BaCu₂Se₂ [I4/mmm] by r2SCAN → elastic stiffness coefficient c33 99.54 GPa, elastic stiffness coefficient c44 17.17 GPa, νH 0.333, longitudinal wave speed cL in a polycrystal 3.783 km/s, transverse sound velocity vt of the polycrystalline aggregate 1.894 km/s, ΘD (elastic) 226.7 K
MgZnO2 [P-4m2], +1% biaxial strain in the (001) plane by GW (G0W0@PBE) → theoretical lowest direct bandgap 3.564 eV [experimental value: MgZnO2 (alloy, P63mc): band gap = 4.5 eV (film)]
Hf₄CN₃ [R3̄m] by PET-MAD-S 1.6 (machine-learned potential) → E_f -1.75 eV per atom
TiMoN₂ [Pmm2] by SevenNet-0 (machine-learned potential) → E_f -1.01 eV per atom